| compound | space group | system | method | remark | net magnetic moment [μB/atom] | lab value |
|---|---|---|---|---|---|---|
| Mn2AuAl | Pmmm, no. 47 | - | DFT (PBE) | - | 1.56 | - |
| SrPbDySbO6 | F-43m, no. 216 | - | r²SCAN+D3(BJ) | - | 0.50 | - |
| CdMnPI | Cm, no. 8 | -2% (001) biaxial strain | DFT (LDA) | - | 0.00 | - |
| Co5Ni3SiGe3 | P3m1 | at 4 GPa | DFT (PBEsol) | - | 0.10 | - |
| TiVO4 | Cmmm, no. 65 | +0.5% (010) biaxial strain | DFT (PBEsol) | - | 0.17 | - |
| cubic perovskite potassium nickel trifluoride | - | uniaxial strain ε = +2.4% along [110] | HSEsol | - | 0.00 | - |
| ScTa2Fe | P4/mmm, no. 123 | - | DFT (PBE) | - | 0.22 | - |
| CuSnF6 | R-3, no. 148 | uniaxial strain ε = -2% along [0001] | DFT (PBEsol) | - | 0.12 | - |
| copper tungstate | P-1, no. 2 | - | mBJ | - | 0.17 | - |
| TaRuO4 | P2_1/c, no. 14 | uniaxial strain ε = +3.6% along [001] | DFT (LDA) | - | 0.00 | - |
| ZrTaCo6Al4 | Pmm2, no. 25 | - | DFT (r2SCAN) | - | 0.29 | - |
| SrMnF4 | I4/mcm, no. 140 | lattice parameters set to CaMnF4 values | DFT (PBE) | - | 0.83 | - |
| V6ReO12 | R-3, no. 148 | - | DFT (r2SCAN) | - | 0.05 | - |
| NbCoAl2 | P4/mmm, no. 123 | under +2.25% shear between [110] and [001] | DFT (PBEsol) | - | 0.11 | - |
| FeCoPtNi | Pmm2, no. 25 | uniaxial strain ε = -0.8% along [010] | vdW-DF-C09 | - | 1.36 | unstrained Fe0.25Co0.25Ni0.25Pt0.25 (alloy, Fm-3m): saturation moment per atom = 1.456 μB (50 K, isothermal magnetization curve) |
| Ba3CaMn4F16 | Cm, no. 8 | - | PBE+U | - | 0.00 | - |
| IrCo | P63/mmc | - | DFT (PBEsol) | not the ground state | 0.98 | - |
| SrRuO3 | I4/mcm | +3% uniaxial strain along [001] | DFT (PBE) | - | 0.39 | unstrained SrRuO3 (orthorhombic perovskite, Pnma): saturation moment per atom = 0.28 μB |
| Cr2Se2Te | R3m, no. 160 | lattice parameters set to V2Se2Te values | vdW-DF2 | - | 1.20 | - |
| CoCu2 | P-3m1, no. 164 | - | DFT (PBEsol) | - | 0.47 | - |
| CoZn | P-6m2, no. 187 | - | optB86b-vdW | - | 0.62 | - |
| FeNi | Pm-3m, no. 221 | - | DFT (PBEsol) | - | 1.70 | FeNi (alloy, Fm-3m): saturation moment per atom = 1.64 μB (magnetic induction) |
| Ca2CrNiO5 | Ima2 | - | PBE+U | - | 0.44 | - |
| vanadium dioxide | Fm-3m, no. 225 | external pressure of 6 GPa | DFT (PBE) | - | 0.33 | - |
| La2TiCoO6 | Fm-3m, no. 225 | external pressure of 16 GPa | TPSS | - | 0.10 | - |
| CrFeCl4 | Cm, no. 8 | -2.4% (001) biaxial strain | rev-vdW-DF2 | - | 1.31 | - |
| CoNi2AgAl4 | Pmmm, no. 47 | - | DFT (PBEsol) | - | 0.06 | - |
| nickel | - | - | rSCAN | - | 0.71 | saturation moment per atom = 0.61 μB (fcc) |
| MnSnSe3 | R3, no. 146 | spins antiparallel between neighbouring (0001) planes | DFT (PBEsol) | - | 0.21 | - |
| Fe2BSb | P21 | +2.25% biaxial strain in the (001) plane | RPBE | - | 0.92 | - |
| TmYAg2 | Fm-3m | +0.75% biaxial strain in the (111) plane | DFT (PBE) | - | 0.33 | - |
| FeTe | P4/nmm | on the lattice of FeSe | rev-vdW-DF2 | - | 0.93 | - |